Simulation summary

When tetragonal Hg4 S2 Se1 Te1 (P-4m2, #115) is calculated with Stillinger-Weber (force field) (remark: without LO-TO splitting), the ω_max(Γ) is 336 cm^-1.
We ran PET-OMAD-S (machine-learned potential) on orthorhombic Al2 As1 P1 (Imm2, #44) and found that its formation energy per atom is -0.1 eV per atom.
We ran LDA on tetragonal B1 C1 Fe1 Sc1 (P4mm, #99) and found that its magnetization M is 0.3 μB/atom.
When CoAg2Cu2 (R3m) (+0.5% biaxial strain in the (0001) plane) is calculated with PBEsol, the unit-cell parameter a is 2.698 angstrom, the c is 32.20 angstrom, the crystal density is 9.860 g/cc, the mean nearest-neighbour (NN) spacing is 2.605 angstrom, the min. Cu–1NN distance is 2.473 angstrom and the first-shell Cu bond distance (max.) is 2.706 angstrom.
When HgZnS2 (R3m) (on the lattice of CdZnS2) is calculated with MACE-MPA-0 (machine-learned potential), the polycrystalline shear modulus in the Voigt-Reuss-Hill approximation is 21.17 GPa, the VRH Young's modulus is 57.04 GPa, the C11 is 93.06 GPa, the C12 is 44.92 GPa, the C13 is 42.47 GPa and the C33 is 117.1 GPa.
We ran PET-OMat-S (machine-learned potential) on cubic As1 F6 K1 Rb2 (Fm-3m, #225) ([001]–[110] shear strain: +0.75%) and found that its total energy per atom referenced to zero strain is 0.011 meV per atom and its shear stress is 0.037 GPa.
We ran SevenNet-l3i5 (machine-learned potential) on La2Mn2O7 (Fd-3m) and found that its bulk modulus K is 169 GPa.
When tetragonal Cd1 Hg1 S2 (P-4m2, #115) is calculated with RPBE, the volume is 28 Å3/atom.
When rhombohedral Al1 Ga2 O6 Sc1 (R3, #146) (R3 ordering, 54% unlike pairs) is calculated with PBE, the m_e* is 0.37 mₑ.
When anatase TiO2 ((100) plane strained biaxially by +3%, remaining dimensions unchanged) is calculated with r2SCAN, the total energy per atom referenced to zero strain is 25.56 meV per atom and the mean in-plane stress (negative in compression) is 11.04 GPa.
When tetragonal HfO2 (under biaxial strain of -1% in the (001) plane) is calculated with GW (G0W0 from PBE), the calculated bandgap energy is 6.1 eV. As measured, HfO2 (phase not stated) has a band gap of 5.6 eV (approximate, gate dielectric).
When hcp Nb (P6_3/mmc, #194) is calculated with PBE, the electronic density of states near the Fermi level (within about 0.2 eV) is 1.409 states/eV per atom, the avg. Fermi velocity v_F is 4.704 10⁵ m/s and the ΔE vs. BCC is 295.9 meV per atom.
We ran LAK on trigonal Hf1 O9 Pb3 Zr2 (P3m1, #156) (under biaxial strain of +1.5% in the (0001) plane) and found that its calculated E_g^dir is 3.603 eV.
We ran PBE on monoclinic La1 O6 Sn2 Ta1 (C2/m, #12) (remark: doubtful) and found that its hole eff. mass (directional harmonic avg.) is 1.041 mₑ.
We ran r2SCAN on W3NbGeSi7 (Imm2) and found that its electronic density of states near the Fermi level (within about 0.4 eV) is 0.225 states/eV per atom.
When zinc-blende CdSe is calculated with GW (G0W0 from PBE), the calculated E_g^dir is 1.194 eV. As measured, it has a band gap of 1.7 eV (zincblende, 300 K).
When monoclinic Hf1 O8 Sn2 Zr1 (Pm, #6) is calculated with PBE, the calculated bandgap energy is 2.7 eV.
We ran r2SCAN on WC-type NbN (P-6m2, #187) and found that its volume is 11 Å3/atom. Measurements on it find a volume of 10.44 Å³/atom (diffraction).
We ran r2SCAN on Ti3MoN2 (Imm2) (remark: doubtful: it includes the strain energy of another functional's geometry) and found that its formation energy per atom is -1.2 eV per atom.
When Fe4Co5Ni (P4/mmm) (+3% uniaxial strain along [100]) is calculated with WC, the electronic density of states near the Fermi level (within about 0.2 eV) is 0.899 states/eV per atom, the degree of spin polarisation around E_F is -66.86 % and the max. atomic spin moment m_s is 2.797 Bohr magnetons.
We ran r2SCAN on hexagonal Hg (P6/mmm, #191) (+1.6% uniaxial strain parallel to [0001]) and found that its unit-cell parameter a is 5.428 angstrom, its c is 3.254 angstrom, its crystal density is 12.04 g/cc, its mean nearest-neighbour (NN) spacing is 3.174 angstrom, its min. Hg–1NN distance is 3.134 angstrom and its first-shell Hg bond distance (max.) is 3.531 angstrom. In the lab, unstrained Hg (solid, R-3m) shows a density of 14.17 g/cm³ (234.3 K, solid at melting point).
When TiSnS4 (P3m1) (+2% biaxial strain in the (0001) plane) is calculated with GW (G0W0 from PBE), the calculated E_g^dir is 1.524 eV.
We ran PBEsol on orthorhombic Ge9 Pb1 (Imm2, #44) and found that its formation energy per atom is 0.1 eV per atom.
When 24R-SiC (R3m) (+3% biaxial strain in the (0001) plane, other dimensions held) is calculated with mBJ, the hole eff. mass (directional harmonic avg.) is 0.525 mₑ. In experiments on unstrained SiC (α, hexagonal, P63mc), the hole mass is 1 m_e.
When orthorhombic Al7 Co3 Ti6 (Pmm2, #25) ([100]–[010] shear strain: +3.6%) is calculated with PBE, the electronic density of states near the Fermi level (within about 0.4 eV) is 0.916 states/eV per atom, the degree of spin polarisation around E_F is 1.39 %, the max. atomic spin moment m_s is 0.325 Bohr magnetons, the total energy per atom referenced to zero strain is 6.067 meV per atom and the shear stress is 3.650 GPa.
We ran PBEsol on orthorhombic C4 Nb1 Ti3 (Pmmm, #47) (under biaxial strain of -1.2% in the (001) plane) and found that its first-shell Ti bond distance (max.) is 2.180 angstrom and its strain perpendicular to the (001) plane is 0.704 %.
When Al6AsP2Sb3 (Cm) (+0.8% uniaxial strain along [001]) is calculated with PBE, the calculated E_g^dir is 0.351 eV.
When Mo3Si5C8 (P3m1) is calculated with PBEsol (remark: doubtful: it includes the strain energy of another functional's geometry), the formation energy per atom is 0.2 eV per atom.
When hexagonal Cr1 N3 Ta2 (P-6, #174) is calculated with PBE, the magnetization M is 0.2 μB/atom.
We ran PBE on rhombohedral C1 Hf2 N3 Ti2 (R-3m, #166) (+4.5% uniaxial strain parallel to [0001]) and found that its unit-cell parameter a is 3.118 angstrom, its c is 31.81 angstrom, its crystal density is 9.425 g/cc, its mean nearest-neighbour (NN) spacing is 2.219 angstrom, its min. Ti–1NN distance is 2.169 angstrom and its first-shell Ti bond distance (max.) is 2.221 angstrom.
When orthorhombic Mo1 W1 (Cmmm, #65) (under biaxial strain of -0.75% in the (010) plane) is calculated with EAM (force field) (remark: without LO-TO splitting), the ω_max(Γ) is 275 cm^-1.
We ran PBE on InGaPSb (P3m1) and found that its volume is 28 Å3/atom.